First-principles data

[r2SCAN] Au₄C₂Ge (No. 160), at 3 GPa: volume = 15.8 Å³/atom
[LDA] ordered SnS₁.₅Se₀.₅ (No. 6), +2% (100) biaxial strain: volume = 22.9 Å³/atom
[PBEsol] LaRuSi (No. 129), -3% (001) biaxial strain: volume = 20.1 Å³/atom; vs measured: unstrained LaRuSi (P4/nmm): volume 20.92 Å³/atom (diffraction)
[rigid-ion Morse (force field)] O₆SiTi₂ (No. 5), uniaxial strain ε = -1% along [001]: volume = 16.4 Å³/atom
[PBEsol] ordered PtGe₀.₁₂₅Si₀.₈₇₅ (No. 8), +1% (010) biaxial strain: volume = 15.3 Å³/atom
[PBE] Al₂As₃Ga₂N (No. 160): volume = 20.6 Å³/atom
[PBEsol] ordered NiGe₀.₅Si₀.₅ (No. 26): volume = 12.5 Å³/atom
[PBE] O₃RuSr (No. 12), +2% (100) biaxial strain: volume = 13.3 Å³/atom; vs measured: unstrained O3RuSr (Pnma): volume 12.08 Å³/atom (diffraction)
[LDA] Cs2LiBiCl6 (P4/mmm): volume = 28.8 Å³/atom
[PET-MAD-S 1.6+D3(BJ) (machine-learned potential)] SSeZr (No. 164): volume = 24.0 Å³/atom
[PET-OMat-S (machine-learned potential)] Na2LiMnF6 (Fm-3m): volume = 12.1 Å³/atom
[SevenNet-l3i5 (machine-learned potential)] wurtzite GaN (P63mc), +1% biaxial strain in the (0001) plane: volume = 11.9 Å³/atom; vs measured: unstrained GaN (P63mc): volume 11.52 Å³/atom (diffraction)
[SevenNet-l3i5 (machine-learned potential)] Nb₃O₈Zr (No. 8): volume = 14.5 Å³/atom
[MACE-MPA-0 (machine-learned potential)] TaNbS5 (Pmm2): volume = 22.8 Å³/atom
[PET-OMAD-S (machine-learned potential)] Ba₂O₆SnZr (No. 123), at 8 GPa: volume = 13.7 Å³/atom
[PET-OMat-S+D3(BJ) (machine-learned potential)] ScAlN2 (R-3m): volume = 9.7 Å³/atom